Within rev-vdW-DF2, MnPSe3 (manganese phosphorus triselenide) (C2/m, no. 12) is found to have a density of 4.695 g/cm³, a mean distance to the nearest neighbour of 2.323 Å, a lattice constant a of 6.301 Å, a lattice constant b of 10.92 Å, a lattice constant c of 6.948 Å and a β of the conventional cell of 107.2 °.
Ag5Au4Sn3 (P3m1, no. 156) was studied in PBEsol, where its density equals 12.55 g/cm³, its mean distance to the nearest neighbour equals 2.828 Å, its lattice constant a equals 4.718 Å, its lattice constant c equals 11.55 Å and its mean distance from the Au site to its first shell of neighbours equals 3.013 Å.
Sc2O2S (scandium oxysulfide) (P63/mmc, no. 194) was studied in PBEsol, where its static permittivity equals 17.0.
LiNbO3-type ZnGeO3 (R3c) (-1% biaxial strain in the (10-10) plane) was studied in HSE06@PBE, where its calculated band gap equals 3.20 eV.
fluorite-type cobalt disilicide (Fm-3m, no. 225) (+3% uniaxial strain along [111]) was studied in LDA, where its density of states within about 0.2 eV of the Fermi level equals 0.344 states/eV per atom, its mean Fermi velocity equals 7.376 10⁵ m/s, its energy relative to the unstrained cell equals 7.710 meV/atom and its uniaxial stress, positive in tension equals 6.608 GPa.
Within PBE, Ta2CrB2 (P4/mbm) is found to have a net moment of 0.00 μB per atom.
Within PBE, CuAu-I-type MnPt (at 10 GPa, started as P4/mmm) is found to have a net moment of 2.16 μB per atom.
As2B4NP (Pmm2, no. 25) was studied in PBE+D3(BJ), where its lattice constant a equals 3.127 Å, its lattice constant b equals 6.853 Å, its lattice constant c equals 5.460 Å, its density equals 3.378 g/cm³ and its mean distance to the nearest neighbour equals 1.726 Å.
MgZn5O6 (P3m1) was studied in PBE, where its mean electron mass equals 0.18 electron masses.
Li7O6Ta (R3, no. 146) (+3% uniaxial strain along [0001]) was studied in PET-MAD-S 1.6 (machine-learned potential), where its volume equals 9.3 Å³ per atom.
SrSi2 (strontium disilicide) (P-3m1, no. 164) was studied in PBE+SOC, where its calculated band gap equals 0.00 eV. In the lab, SrSi2 (P4332) shows a band gap of 0.04 eV (polycrystal, electrical transport).
Within PET-OMAD-S (machine-learned potential), ordered InSb0.75As0.25 (P-43m, no. 215) is found to have a volume of 32.9 Å³ per atom.
BiFe2O6Ti (R3, no. 146) (at 12 GPa) was studied in PBE, where its change in volume equals -7.422 %.
Cl2LaP2Ta (R-3m, no. 166) (at 6 GPa) was studied in PBE, where its lattice constant a equals 4.725 Å, its lattice constant c equals 19.65 Å, its density equals 5.936 g/cm³, its mean distance to the nearest neighbour equals 2.567 Å, its shortest distance from La to its first shell of neighbours equals 2.881 Å and its longest distance from La to its first shell of neighbours equals 3.070 Å.
Within PBE, N2VZr (Pmmm, no. 47) (+3.38% shear strain between [001] and [010]) is found to have a net moment of 0.00 μB per atom.
Within MACE-MPA-0 (machine-learned potential), ZnSnO3 (zinc metastannate) (Cm, no. 8) is found to have a shear modulus (Hill average) of 33.80 GPa, a Young's modulus (Hill average) of 90.93 GPa, a Poisson's ratio (Hill average) of 0.345, a longitudinal speed of sound in a polycrystal of 4.929 km/s, a transverse speed of sound in a polycrystal of 2.398 km/s and an elastic Debye temperature of 340.1 K.
wurtzite MgTe (P63mc) (+1.6% uniaxial strain along [0001]) was studied in GW (G0W0 from PBEsol), where its calculated smallest direct gap equals 3.434 eV. Experiment gives unstrained MgTe (β, wurtzite, P63mc) a band gap of 3.49 eV (direct).
CSi5N8 (F-43m) was studied in GFN1-xTB (tight binding), where its elastic constant C44 equals 212.9 GPa, its Poisson's ratio (Hill average) equals 0.204, its Vickers hardness (empirical estimate) equals 30.75 GPa, its longitudinal speed of sound in a polycrystal equals 12.02 km/s, its transverse speed of sound in a polycrystal equals 7.326 km/s and its elastic Debye temperature equals 1191 K.
Within LAK, Pb2ZrTiO6 (PZT 50/50) (P4/mmm, no. 123) (started as Pmmm) is found to have a volume of 13.7 Å³ per atom.
InAl6PAs6 (Imm2) (on the lattice of GaAl6PAs6) was studied in WC, where its mean electron mass equals 0.36 electron masses.
Within PBE, HfNTi (Pmn21, no. 31) (+3.6% uniaxial strain along [010], other dimensions held) is found to have a calculated band gap of 0.00 eV.
Within GW (G0W0 from PBEsol), BiCoZr (F-43m, no. 216) (-1% uniaxial strain along [001]) is found to have a calculated smallest direct gap of 1.822 eV.
O6Pb2SbV (Amm2, no. 38) (+0.75% biaxial strain in the (100) plane) was studied in PBE, where its volume equals 19.6 Å³ per atom.
ordered Ga0.75Al0.25P (Cm, no. 8) (+3% biaxial strain in the (001) plane) was studied in MS2, where its mean electron mass equals 0.29 electron masses.